DFT results

Ba3Cr2S6 in R-3c, rhombohedral
functional: DFT (r2SCAN)
remark: not the ground state
highest spin magnetic moment among all atomic sites: 2.991 μB

cubic antiperovskite Ca3OSi, substitutional As impurity at the Si site, 1 in 7
functional: hybrid DFT (HSE06)
remark: doubtful: it includes the strain energy of another functional's geometry
substitution energy E_sub: -1.01 eV

Pt3Rb2S4 in Fmmm, orthorhombic
functional: DD-RSH-CAM
calculated largest spacing between adjacent energy levels near the Fermi level: 3.227 eV
calculated occupied-unoccupied gap: 3.227 eV

WV2O6 in P42/mnm, (100) surface, 7.0 Å film
functional: DFT (PBEsol)
electronic density of states near the Fermi level (within about 0.2 eV): 0.381 states/eV per atom
spin polarization near the Fermi level: 66.81 %
highest spin magnetic moment among all atomic sites: 1.334 μB

YPd2Zn4 in P42/mnm, (100) surface, 7.3 Å film
functional: DFT (LDA)
remark: doubtful: it includes the strain energy of another functional's geometry
surface formation energy: 1.74 J/m2

As5PSc6 in C2/m, monoclinic
functional: r2SCAN+D3(BJ)
formation energy from the elements: -1.66 eV per atom

Zn2SSe in P1, neutral Zn-on-Se antisite (site 2 of 3), 36-atom cell, from the pure elements
functional: PET-OMat-S (machine-learned potential)
formation enthalpy: 3.92 eV

HfNb2Se6Te2Zr in Pm, monoclinic
functional: hybrid DFT (HSE06)
remark: doubtful: it includes the strain energy of another functional's geometry
formation energy from the elements: -1.06 eV per atom

magnesium cyanamide in R-3m, rhombohedral, substitutional Cr impurity at the Mg site, 1 in 16
functional: SCAN
total spin magnetic moment of the cell: 2 μB
highest spin magnetic moment among all atomic sites: 1.914 μB

Br3CaIn, thin (010)-oriented layer, about 14 Å thick, with Tl for the outermost In
functional: HISS+SOC
calculated minimum direct band gap: 3.805 eV

germanium disulfide in Fdd2, orthorhombic
functional: DFT (r2SCAN)
average volume per atom: 27.8 Å^3/atom
measured: volume 24.82 Å³/atom (diffraction)

Co12Ni3Pd in P-6m2, hexagonal
functional: PET-OMat-S (machine-learned potential)
average volume per atom: 11.1 Å^3/atom

vanadium (001) surface in Pm-3n, cubic, 11.2 Å film
functional: hybrid DFT (HSE06)
work function φ: 4.29 eV
measured: V (Im-3m): work function 4.3 eV

AgCuLaY (110) surface in P4mm, tetragonal, 5.0 Å film
functional: HISS
electronic density of states near the Fermi level (within about 0.2 eV): 0.887 states/eV per atom

Rb2MnHgCl6 in Fm-3m, (100) surface, 7.2 Å film
functional: DFT (r2SCAN)
remark: not the ground state; doubtful: the run may have ended in a false, metastable or unconverged electronic or spin state
net magnetic moment μ: 0.30 μB per atom

Mn3Si4V9 in Pm-3m, cubic
functional: DFT (r2SCAN)
calculated bandgap energy: 0.00 eV

antimony sulfobromide in C2/m, monoclinic, neutral antisite Sb on the S sublattice, 36-atom cell, from the pure elements
functional: DFT (r2SCAN)
remark: doubtful: it includes the strain energy of another functional's geometry
formation enthalpy: 1.91 eV

Ge2Si5Sn in P1, triclinic
functional: hybrid DFT (HSE06)
calculated largest spacing between adjacent energy levels near the Fermi level: 0.614 eV
calculated occupied-unoccupied gap: 0.614 eV

CGe2Sn in P-6m2, hexagonal, neutral antisite Ge on the Sn sublattice, 32-atom cell, from the pure elements
functional: SG4
remark: doubtful: it includes the strain energy of another functional's geometry
formation enthalpy: 0.50 eV

manganese antimonate (11-20) surface in P-31m, trigonal, 7.8 Å film
functional: hybrid DFT (HSE06)
highest spin magnetic moment among all atomic sites: 4.440 μB

InPdTi (10-10) surface in P6_3/mmc, hexagonal, 8.0 Å film
functional: DFT (r2SCAN)
average nearest-neighbour interatomic distance: 2.655 Å
slab thickness between the outermost nuclei: 6.919 Å
shortest interatomic distance: 2.606 Å

lithium niobate-type magnesium titanate, substitutional Mn impurity at the Ti site, 1 in 8
functional: HISS
calculated largest spacing between adjacent energy levels near the Fermi level: 4.614 eV
calculated occupied-unoccupied gap: 4.614 eV
total spin magnetic moment of the cell: 3 μB
highest spin magnetic moment among all atomic sites: 2.743 μB
measured: undoped MgTiO3 (geikielite, R-3): band gap 3.7 eV

Bi3SbS6 in Cmc21, (110) surface, 8.5 Å film
functional: sX-LDA
calculated bandgap energy: 1.90 eV

C2Hf3N2Zr (010) surface in C2/m, monoclinic, 6.5 Å film
functional: DFT (r2SCAN)
work function φ: 3.27 eV

RuRh2Pt6 in C2/m
functional: r2SCAN+SOC
electronic density of states near the Fermi level (within about 0.2 eV): 1.471 states/eV per atom

Hf3CuZn8 in Cm
functional: BEEF-vdW
electronic density of states near the Fermi level (within about 0.4 eV): 0.612 states/eV per atom

Al5P4Sb in I-4, (100) surface, 13.3 Å film
functional: hybrid DFT (HSE06)
valence band maximum below the vacuum level: 5.33 eV

Ru6SiV5 in Cmmm, orthorhombic, neutral vacant vanadium site (next to 8 Ru and 6 V), 36-atom cell
functional: HISS
electronic density of states near the Fermi level (within about 0.4 eV): 0.501 states/eV per atom

Ag2Au3In4 in P3m1, trigonal, neutral antisite In on the Ag sublattice (10-fold site), 36-atom cell
functional: DFT (r2SCAN)
average outward relaxation of the first-neighbor shell around the defect: 0.035 Å
max. displacement of host atoms: 0.111 Å

Hf3TaAl2C2 in P3m1, Zr substituting for Hf (site 2 of 3), 1 in 12
functional: DFT (r2SCAN)
a-axis length: 3.211 Å
unit cell dimension c: 14.27 Å
avg. dopant–NN distance (3 neighbors): 2.273 Å
change in cell volume per atom: 0.324 %

AgRu2Y4, thin (0001)-oriented layer, about 8 Å thick (on the ordered crystal's own axes)
functional: DFT (LDA)
work function φ: 2.83 eV

Li4MoO5 in P-1, triclinic, substitutional Br impurity at the O site (site 2 of 5), 1 in 20
functional: DFT (r2SCAN)
remark: doubtful
substitution energy E_sub: 3.49 eV